With GGA-PBEsol, we obtain for In3B3As4Sb2 (P3m1) an average DOS within approximately ±0.4 eV of the Fermi level of 0.247 states/eV per atom, a VRH shear modulus G of 23.50 GPa, a modulus of elasticity (Hill average) of 62.89 GPa, a c11 of 83.56 GPa, a c12 of 36.90 GPa and a c13 of 58.56 GPa.

Calculations on Bi₃SbS₄Te₂ (#6) with optB86b-vdW yield a formation energy from the elements of -0.32 eV/atom.

With HSE12, we obtain for B₄P₂AsSb (#38) (at p = 2.5 GPa) a calculated VBM–CBM gap of 1.50 eV.

With GGA-PBEsol, we obtain for NaCl-type magnesium selenide (ε = -4.5% along [111], all other strain components zero) a static dielectric constant ε0 of 14.9.

With TASK, we obtain for SnGe₂SiSe₈ (#81) an electron effective mass m* of 0.76 m_0.

With r²SCAN-L, we obtain for MoCoPt₂ (#63) (remark: doubtful: it includes the strain energy of another functional's geometry) a formation energy from the elements of -0.14 eV/atom.

With SOGGA, we obtain for 3R-copper indium oxide (shear strain of +1.2% between the [0001] and [11̄00] directions) (remark: without LO-TO splitting) a highest optical phonon frequency at Γ of 658 cm-1. Experimentally, unstrained CuInO2 (3-layer polytype, R-3m) has a highest zone-centre phonon of 678 cm⁻¹ (powder, Raman).

With GW (G₀W₀@HSE06), we obtain for Ba2CdB2O6 (C2/m) a calculated VBM–CBM gap of 5.87 eV.

With PBEsol+SOC, we obtain for Co4Ir2Ni3 (C2/m) an average DOS within approximately ±0.4 eV of the Fermi level of 1.492 states/eV per atom, a maximum local spin moment of 1.453 μB and a largest absolute orbital contribution to an atom's magnetic moment of 0.133 μB.

Calculations on HgMn₃STe₃ (#5) with PBEsol+U yield a maximum local spin moment of 4.486 μB.

Calculations on HfTiCN (#10) with GGA-PBEsol (remark: without LO-TO splitting) yield a highest optical phonon frequency at Γ of 699 cm-1.

Calculations on Sn₄Te₅ (#87) with GGA-PBEsol yield a bulk elastic modulus of 35 GPa.

Calculations on Co4Ni (I4/m) with GGA-PBEsol yield an average DOS within approximately ±0.4 eV of the Fermi level of 1.113 states/eV per atom, a spin polarization ratio near the Fermi energy of -59.19 %, a VRH shear modulus G of 116.6 GPa, a modulus of elasticity (Hill average) of 301.0 GPa, a c11 of 367.5 GPa and a c12 of 160.5 GPa.

With HSE06 hybrid DFT, we obtain for Ru₇Co (#225) a V/N of 12.9 Å^3/atom.

With GGA-PBEsol, we obtain for K2NaI2Br (Immm) (remark: doubtful) a mh* (harmonic average over directions) of 1.073 m_0.

Calculations on ZnGe (#2) (with the lattice vectors of AlGe) with HSE06 hybrid DFT yield a calculated VBM–CBM gap of 0.00 eV.